compound	space group	system	measured	functional	V/N [A^3/atom]
K2Ag2Cd2SeS3	P1	-	-	r2SCAN	27.2
chalcopyrite-type ZnSiP2	-	-	-	r2SCAN	18.9
PtSb2	Fm-3m	-	PtSb2 (Pa-3): volume = 22.28 Å³/atom (diffraction)	SevenNet-l3i5 (machine-learned potential)	24.6
GaInCdTe2S2	P1	-	-	PET-MAD-S 1.6 (machine-learned potential)	29.1
Sc6Cu4AlIn	I4/mmm	-	-	r2SCAN+rVV10	18.1
YAl2N3	Imm2	-	-	HSE06	12.5
ordered Si0.5Ge1.5N2O	P1	-	-	r2SCAN	13.3
Ga2RhMg3	Immm	-2% uniaxial strain along [100]	-	PBEsol	17.7
CuRh3	P4/mmm	-	-	MS0	13.0
B5PAs2Sb2	Imm2	-	-	r2SCAN	14.9
Ru5Ge	P2/m	-	-	PET-OMat-S (machine-learned potential)	14.1
B2NP	I-42d	at 1.5 GPa	-	PET-MAD-S 1.6 (machine-learned potential)	8.6
AuPdSrSi2	I-4m2	-1.2% uniaxial strain along [110]	-	rev-vdW-DF2	19.1
ordered K0.5Na0.5AlSi	P4mm	-	-	r2SCAN	23.3
theta-MnN	I4/mmm	-3% uniaxial strain along [110]	-	PBEsol	8.4
HgLiBr3	C2/m	+0.5% biaxial strain in the (001) plane	-	HSE06+D3(BJ)	28.0
YCuSnS3	P21/m	-	-	SG4	20.3
ordered K0.5Na0.5CuSe	P-3m1	-	-	HISS	22.2
Al3Co5FeSi3	Imm2	-	-	PBEsol	10.7
Nb5MoN6	P-62m	-	-	rev-vdW-DF2	10.6
LaPtIn3	I4mm	-2% biaxial strain in the (001) plane	-	PET-OMAD-S (machine-learned potential)	23.7
W3RuO8	Immm	-	-	SG4	10.9
PbSe	P63mc	-	PbSe (Fm-3m): volume = 28.67 Å³/atom (298 K, diffraction)	optPBE-vdW	34.1
TiIrCoGe	I-4m2	+2% uniaxial strain along [001]	-	PET-OMat-S (machine-learned potential)	13.7